DFT-HSE06 run on cubic B₃Li₃O₁₂Te₂ (space group Ia-3d) finished: theoretical bandgap energy = 5.17 eV
r2SCAN+rVV10 run on tetragonal GaGe₃Ru₄ (space group P4/mmm) finished: volume per atom = 13.4 A^3/atom
r2SCAN+rVV10 run on CuAl (space group Pm-3m) finished: volume per atom = 12.8 A^3/atom; vs experimental value: CuAl (C2/m): volume 14.03 Å³/atom (diffraction)
r2SCAN+rVV10 run on ReGaGe (space group P4/nmm) finished: total magnetic moment per atom = 0.00 μB per atom